{"formula": "Pb4GeS5", "sg": "I4", "xc": "mBEEF", "remark": "doubtful: it includes the strain energy of another functional's geometry", "E_form [eV/atom]": -0.45}
{"formula": "Ni5AgSe", "sg": "P4/mmm", "xc": "r2SCAN", "theoretical density [g/cm3]": 8.994, "mean nearest-neighbour distance [Å]": 2.412, "lattice parameter a [Å]": 3.651, "unit cell dimension c [Å]": 6.653, "mean first-shell distance ⟨R⟩ for the Ni site [Å]": 2.583}
{"formula": "Zn3SiSe2F6", "sg": "P-3m1", "xc": "HSE06+D3", "calculated electronic band gap [eV]": 4.15}
{"formula": "MgTiAu4", "sg": "Cmmm", "xc": "SevenNet-0 (machine-learned potential)", "remark": "without LO-TO splitting", "highest Γ-point phonon frequency [cm-1]": 227}
{"formula": "Bi2TeO6", "sg": "Cmce", "case": "pressure: 3 GPa", "xc": "PBEsol", "atomic volume [Å3/atom]": 13.1}
{"formula": "Sc2AuIn3", "sg": "P3m1", "xc": "LDA", "remark": "doubtful: it includes the strain energy of another functional's geometry", "E_form [eV/atom]": -0.56}
{"formula": "Nb3Si5C8", "sg": "P3m1", "xc": "rSCAN", "density of states within about 0.4 eV of the Fermi energy [states/eV per atom]": 0.327}
{"formula": "ZrCu2Sb", "sg": "P6_3/mmc", "xc": "AM05", "E_form [eV/atom]": -0.21}
{"formula": "Ti2VNi3", "sg": "R-3m", "case": "+2% [1-100] uniaxial strain", "xc": "PBEsol", "atomic volume [Å3/atom]": 12.8}
{"formula": "Ga2F3", "sg": "C2/m", "xc": "PBEsol", "atomic volume [Å3/atom]": 14.2}
{"formula": "PbGe2Si5", "sg": "Pmm2", "case": "at 6 GPa", "xc": "r2SCAN", "optical reflectance for 589 nm light [%]": 41.33, "n(589 nm)": 4.566, "n(193 nm)": 1.019, "k (193 nm)": 2.800}
{"formula": "NbV4Rh", "sg": "F-43m", "case": "+1.5% [001] uniaxial strain", "xc": "HSE06", "atomic volume [Å3/atom]": 14.1}
{"formula": "NiIrSn8", "sg": "C222", "xc": "r2SCAN", "theoretical density [g/cm3]": 8.696, "mean nearest-neighbour distance [Å]": 2.720, "lattice parameter a [Å]": 6.333, "lattice parameter b [Å]": 11.53, "unit cell dimension c [Å]": 6.281, "mean Ir-site bond distance (CN = 8) [Å]": 2.762}
{"formula": "KTlCdSnTe4", "sg": "I222", "xc": "PBEsol", "wavenumber of the lowest-lying optical phonon at the Brillouin zone centre (negative if imaginary) [cm-1]": 22.95}
{"formula": "Au3Sc3S3Te2Se", "sg": "Cm", "xc": "PET-OMAD-S (machine-learned potential)", "bulk modulus K [GPa]": 50}
{"formula": "Mn2IrCo2PdGa2", "sg": "P-4m2", "case": "pressure: 4 GPa", "xc": "SevenNet-l3i5 (machine-learned potential)", "atomic volume [Å3/atom]": 13.0}
{"formula": "lanthanum aluminate", "sg": "Imma", "xc": "HSE06", "atomic volume [Å3/atom]": 10.8, "expt.": "LaAlO3 (Pm-3m): volume 11.08 Å³/atom (diffraction)"}
{"formula": "Rb3CrTe4", "sg": "I-43m", "xc": "HSE06", "largest local spin magnetic moment μ_spin [μB]": 2.951}
{"formula": "Rb2MgCdF6", "sg": "Fm-3m", "xc": "PBEsol", "polycrystalline Poisson's ratio ν (Hill average)": 0.287, "polycrystalline longitudinal elastic wave velocity vl [km/s]": 4.887, "aggregate shear-wave velocity VS [km/s]": 2.669, "Debye temperature (elastic) [K]": 358.4}
{"formula": "CH3N3O2S", "sg": "P-1", "case": "+3% uniaxial strain along [001], other dimensions held", "xc": "vdW-DF3-opt1", "calculated electronic band gap [eV]": 4.32}
{"formula": "Ti3B2O", "sg": "C2/m", "xc": "PBEsol", "atomic volume [Å3/atom]": 10.5}
{"formula": "Ca2PtO4", "sg": "Cmmm", "xc": "BEEF-vdW", "G_VRH [GPa]": 49.96, "Young's modulus (Voigt–Reuss–Hill average) [GPa]": 126.9, "polycrystalline Poisson's ratio ν (Hill average)": 0.271, "polycrystalline longitudinal elastic wave velocity vl [km/s]": 5.442, "aggregate shear-wave velocity VS [km/s]": 3.053}
{"formula": "B2 yttrium antimonide", "xc": "rMS-RPBEl", "remark": "doubtful", "⟨vF⟩ [10⁵ m/s]": 3.624}
{"formula": "Mn2GeBr6", "sg": "P-31m", "xc": "r2SCAN+rVV10", "harmonic mean of the directional hole effective masses [m₀]": 1.119, "G_VRH [GPa]": 10.99, "Young's modulus (Voigt–Reuss–Hill average) [GPa]": 28.14, "single-crystal elastic constant C11 [GPa]": 56.98, "single-crystal elastic constant C12 [GPa]": 18.29, "single-crystal elastic constant C13 [GPa]": 9.56}
{"formula": "Al5InP2As4", "sg": "P3m1", "case": "+1% uniaxial strain along [1-100]", "xc": "PET-OMAD-S (machine-learned potential)", "atomic volume [Å3/atom]": 22.9}
{"formula": "Ag2CdGeSeTe3", "sg": "Ama2", "xc": "r2SCAN", "theoretical density [g/cm3]": 5.820, "mean nearest-neighbour distance [Å]": 2.603, "lattice parameter a [Å]": 8.910, "lattice parameter b [Å]": 8.776, "unit cell dimension c [Å]": 12.59}
{"formula": "RuSi2", "sg": "P4/mmm", "xc": "RPA@r2SCAN", "E_form [eV/atom]": -0.35, "expt.": "RuSi2 (phase not stated): formation enthalpy -16 kcal/mol, or -0.231 eV/atom (298 K)"}
{"formula": "LiNi3C", "sg": "Pm-3m", "xc": "PBEsol", "theoretical density [g/cm3]": 6.345, "mean nearest-neighbour distance [Å]": 2.008, "lattice parameter a [Å]": 3.709, "mean Ni-site bond distance (CN = 2) [Å]": 1.855}
{"formula": "Ba2ZrSTe2Se", "sg": "Immm", "xc": "B3PW91", "calculated electronic band gap [eV]": 1.01}
{"formula": "Sr2Y2O5", "sg": "P4/mmm", "case": "on the lattice of Sr2Sc2O5", "xc": "HSE06+BSE", "optical reflectance for 589 nm light [%]": 12.17, "n(589 nm)": 2.071}
{"formula": "ZrIrAl", "sg": "P-62m", "xc": "HSE06", "density of states within about 0.2 eV of the Fermi energy [states/eV per atom]": 0.427}
{"formula": "MnFe6Al5", "sg": "Cmmm", "xc": "MACE-MPA-0 (machine-learned potential)", "E_form [eV/atom]": -0.27}